Calculated properties

Pd3TeS5 [Cm] by HSE06+D3(BJ) => calculated band gap 0.0 eV
BiSn3SbSe6 [No. 149] by HSEsol+SOC (remark: doubtful: the cell and its end members may not have kept one structure) => energy of mixing from Sn3Sb2Se6 and Sn3Bi2Se6 in the P-31m structure 0.642 meV/atom
InLa [No. 63] by MACE-MPA-0 (machine-learned potential) => energy of formation -0.5 eV per atom
AlCo2Si2 [No. 164] by optPBE-vdW (remark: without LO-TO splitting) => top optical phonon 414 cm⁻¹
TiHfZn2O6 [No. 146] by GGA-PBEsol => elastic constant C13 135.9 GPa, elastic constant C33 273.7 GPa, elastic constant C44 74.76 GPa, Poisson's ratio (Hill average) 0.327, longitudinal speed of sound in a polycrystal 6.580 km/s, transverse speed of sound in a polycrystal 3.336 km/s
ZnCd2SSe2 [No. 156] by PET-MAD-S 1.6 (machine-learned potential) => energy of formation -0.8 eV per atom
LaKSe2 [No. 194] by BEEF-vdW => hole mass (harmonic mean over directions) 1.270 m_e, shear modulus (Hill average) 18.15 GPa, Young's modulus (Hill average) 45.68 GPa, elastic constant C11 62.29 GPa, elastic constant C12 20.99 GPa
AlSiP [R3m], +2.25% biaxial strain in the (11-20) plane, other dimensions held by r2SCAN meta-GGA => calculated band gap 1.3 eV
Ag2Au3 [No. 71] by SevenNet-0 (machine-learned potential) => energy of formation -0.1 eV per atom
PtZn5V2 [No. 21] by HSE12s (remark: doubtful: the cell isn't fully relaxed) => volume 15 Å³ per atom
Mg4SiGeO8 [No. 82] by SevenNet-0 (machine-learned potential) => energy of formation -2.6 eV per atom
delafossite AlCuO2 [No. 166], +1.5% biaxial strain parallel to (10-10) by r2SCAN meta-GGA => lattice constant a 2.837 Å, lattice constant c 17.23 Å, density 5.026 g/cm³, mean distance to the nearest neighbour 1.896 Å, shortest distance from O to its first shell of neighbours 1.895 Å, longest distance from O to its first shell of neighbours 1.923 Å [experimental value: unstrained AlCuO2 (rhombohedral, R-3m): a = 2.864, c = 16.95 Å, density 5.104 g/cm³ (X-ray)]
Cd2MgS3 [No. 119], [001] axis strained uniaxially by +1% by DD-r2SCANH => calculated smallest direct gap 3.282 eV
NbCu [Pmmn] by PET-MAD-S 1.6 (machine-learned potential) (remark: doubtful: it relaxed to a cell whose proportions differ from the given one's by over 8%; without LO-TO splitting) => top optical phonon 228 cm⁻¹
ordered ZnSe0.5Te0.5 [No. 25] by r2SCAN meta-GGA => volume 26 Å³ per atom
MgSiO3 [No. 155], at 6 GPa by PET-OMAD-S (machine-learned potential) => volume 9 Å³ per atom [experimental value: MgSiO3 (Pbca) at ambient pressure: volume 10.42 Å³/atom (diffraction)]
Sn2GaLiO6 [No. 146] by ωB97X => calculated smallest direct gap 8.919 eV
Ga2CuTi2Zr [No. 139] by GGA-PBEsol (remark: without LO-TO splitting) => top optical phonon 299 cm⁻¹
ordered Ga0.5Al0.5As [No. 25], constrained to the GaAlP2 lattice by DFT-LDA => calculated smallest direct gap 1.045 eV
RuSr2H6 [No. 225] by GGA-PBEsol (remark: without LO-TO splitting) => top optical phonon 1776 cm⁻¹
Cu2NiSr [No. 160] by PET-OMat-S (machine-learned potential) (remark: without LO-TO splitting) => top optical phonon 247 cm⁻¹
Cs2GeCl4Br2 [No. 139] by GGA-PBEsol => mean electron mass 0.52 electron masses
Rb2CdF2I2 [I4/mmm], -1.5% biaxial strain in the (001) plane by SOGGA => calculated band gap 2.5 eV
PbSrO3 [No. 12] by HSE06 hybrid DFT => calculated band gap 2.1 eV [experimental value: PbSrO3 (Pnma): band gap 1.76 eV (optical)]